Simulation summary

SnBiGaSe4, isolated sheet, constrained to the SnBiSbSe4 lattice by DFT-LDA (remark: doubtful) -> electron affinity 5.55 eV
SrScCuS3 (space group Cmcm) by DFT-LDA (remark: doubtful: it includes the strain energy of another functional's geometry) -> formation energy -1.78 eV per atom
W2MoSi6 (space group C222), ε_[001] = -1%, uniaxial by GGA-PBE -> volume 13.5 Å³ per atom
Ga5SbP4As2 (space group Cm) by GFN1-xTB (tight binding) -> volume 23.3 Å³ per atom
skutterudite iridium triantimonide, ε_[111] = +0.8%, uniaxial by GGA-PBEsol -> theoretical band gap 0.15 eV
KCd4P3 (space group R-3m), (0001) plane strained biaxially by +3%, remaining dimensions unchanged by PET-OMAD-S (machine-learned potential) (remark: without LO-TO splitting) -> highest zone-center phonon 268 cm⁻¹
Ge3SiO8 (space group P2) by r²SCAN -> volume 8.8 Å³ per atom
AgBS2 (space group I-42d) by HSE06@PBE -> theoretical band gap 3.10 eV
Sr2CoTeO6 (space group I4/m) by PET-OMat-S (machine-learned potential) -> volume 13.0 Å³ per atom
In6GaAlP8 (space group Pm) by PET-OMAD-S (machine-learned potential) (remark: without LO-TO splitting) -> highest zone-center phonon 407 cm⁻¹
NaLiFe2Sb2 (space group P4mm), on the lattice of NaLiFe2As2 by GGA-PBEsol (remark: doubtful) -> spin polarisation near the Fermi level -43.77 %
BST50 (BaSrTi2O6) (space group Cm), (001) plane strained biaxially by +2%, remaining dimensions unchanged by rigid-ion Morse (force field) (remark: doubtful; without LO-TO splitting) -> highest zone-center phonon 680 cm⁻¹
Li2RhAl (space group F-43m) by PET-MAD-S 1.6 (machine-learned potential) -> volume 13.2 Å³ per atom; vs lab value: volume = 13.57 Å³/atom (diffraction)
WMo3Se4Te4 (space group P-6m2), (0001) plane strained biaxially by +2%, remaining dimensions unchanged by rev-vdW-DF2 -> mean distance to the nearest neighbour 2.641 Å, shortest distance from Se to its first shell of neighbours 2.573 Å, longest distance from Se to its first shell of neighbours 2.582 Å
NaLiTe (space group P4/nmm) by GGA-PBE -> volume 25.3 Å³ per atom; vs lab value: NaLiTe (Pnma): volume = 25.07 Å³/atom (diffraction)
Mg2AlTaO6 (space group Fm-3m) by r²SCAN+rVV10 -> formation energy -2.75 eV per atom
mercury(II) phosphide (Hg3P2) (space group Pn-3m) by DFT-LDA (remark: doubtful: it includes the strain energy of another functional's geometry) -> formation energy 0.41 eV per atom
BN (space group F-43m) by GGA-PBEsol (remark: doubtful: it includes the strain energy of another functional's geometry) -> formation energy -1.36 eV per atom; vs lab value: formation enthalpy = -266.1 kJ/mol, or -1.379 eV/atom (cubic (c-BN), 298 K)
Si3C2 (space group Imm2), P = 15 GPa by GGA-PBE -> longest distance from Si to its first shell of neighbours 2.781 Å, change in volume -10.38 %
Sb2SeTe2, isolated sheet, under an in-plane biaxial strain of +1% by PET-OMat-S (machine-learned potential) -> lowest optical phonon at the zone centre (negative if imaginary) 46.54 cm⁻¹
Ba3Zr2TiO9 (space group P-3m1) by GGA-PBE -> theoretical smallest direct gap 2.701 eV
HgZnSe2 (space group P3m1), ε_[0001] = +1%, uniaxial by Stillinger-Weber (force field) -> energy relative to the unstrained cell 0.505 meV/atom, uniaxial stress, positive in tension 0.649 GPa
InAlN2 (space group P3m1) by PBE0 -> theoretical smallest direct gap 2.319 eV; vs lab value: Al0.5In0.5N (alloy, wurtzite, P63mc): optical gap = 2.56 eV (film, sputtered on sapphire, degenerate n-type 10^20-10^21 cm-3, Burstein-Moss shifted)
ZrTi4N5 (space group R-3m) by PET-OMAD-S (machine-learned potential) -> volume 9.8 Å³ per atom